[DFT (PBEsol)] Mg2GeSiP4 (I-4), at 10 GPa: atomic volume = 18.2 Å3/atom
[SevenNet-0 (machine-learned potential)] zinc indate (ZnIn₂O₄) (Pnma, No. 62): atomic volume = 13.5 Å3/atom
[DFT-LDA] manganese telluride (MnTe) (P6₃/mmc, No. 194), +2.4% biaxial strain parallel to (0001): atomic volume = 22.0 Å3/atom [expt.: unstrained MnTe (Fm-3m): volume 26.73 Å³/atom (diffraction)]
[DFT (PBEsol)] Ruddlesden-Popper Sr2ZrO4 (I4/mmm), +1% uniaxial strain along [110]: atomic volume = 15.3 Å3/atom
[r2SCAN+D3(BJ)] AlB₂N₃ (R32, No. 155): atomic volume = 10.6 Å3/atom
[AM05] w-BN (P63mc): atomic volume = 5.9 Å3/atom [expt.: BN (F-43m): volume 5.91 Å³/atom (diffraction)]
[DFT (PBEsol)] CoCuGaSb (Pmc21), +1% biaxial strain in the (001) plane: atomic volume = 15.3 Å3/atom
[DFT (PBE)] TiVO3 (R3c): atomic volume = 10.3 Å3/atom
[SevenNet-0 (machine-learned potential)] Ge₃ZrSn₂O₉ (P3̄m1, No. 164): atomic volume = 14.4 Å3/atom
[MACE-MPA-0 (machine-learned potential)] AlNbMo₂ (Fm3̄m, No. 225): atomic volume = 16.3 Å3/atom
[PET-OMAD-S (machine-learned potential)] MgPtAgGa (F4̄3m, No. 216), at a pressure of 4 GPa: atomic volume = 15.4 Å3/atom
[SevenNet-l3i5 (machine-learned potential)] WTi₂VSi₄ (Pmm2, No. 25), -2.25% biaxial strain parallel to (001) (remark: doubtful: it relaxed to a cell whose proportions differ from the given one's by over 8%): atomic volume = 14.1 Å3/atom
[rigid-ion Morse (force field)] BaSrZr2O6 (Amm2) (remark: doubtful): atomic volume = 14.6 Å3/atom
[SevenNet-0 (machine-learned potential)] MnFePtCo₉ (P3m1, No. 156): atomic volume = 11.4 Å3/atom
[r2SCAN meta-GGA] CsNbO3 (Pm-3m): atomic volume = 14.0 Å3/atom [expt.: CsNbO3 (P21/c): volume 18.67 Å³/atom (diffraction)]
[DFT (PBEsol)] TiCu (P-6m2), at 7.5 GPa: atomic volume = 13.0 Å3/atom [expt.: TiCu (P4/mmm) at ambient pressure: volume 14.08 Å³/atom (diffraction)]
[rigid-ion Morse (force field)] nickel oxide (NiO) (R3̄m, No. 166), +3% biaxial strain parallel to (112̄0): atomic volume = 9.6 Å3/atom [expt.: unstrained NiO (Fm-3m): volume 9.12 Å³/atom (diffraction)]
[DFT (PBE)] TiCoSi (P6̄2m, No. 189), -1% uniaxial deformation along [11̄00]: atomic volume = 12.9 Å3/atom
[DFT-LDA] BaCdFeH₆ (F4̄3m, No. 216): atomic volume = 10.2 Å3/atom
[PET-OMat-S+D3(BJ) (machine-learned potential)] Na2PdC2 (P-3m1): atomic volume = 17.6 Å3/atom
[DFT (PBE)] ZnSn₃Te₄ (Pm3̄m, No. 221): atomic volume = 30.8 Å3/atom
[GFN1-xTB (tight binding)] ordered Ga₀.₅Al₀.₅P (P4̄m2, No. 115): atomic volume = 21.9 Å3/atom
[PET-OMAD-S (machine-learned potential)] In3As2Sb (P3m1): atomic volume = 30.3 Å3/atom
[DFT (PBE)] LuYAl₂O₆ (P4/mmm, No. 123): atomic volume = 10.1 Å3/atom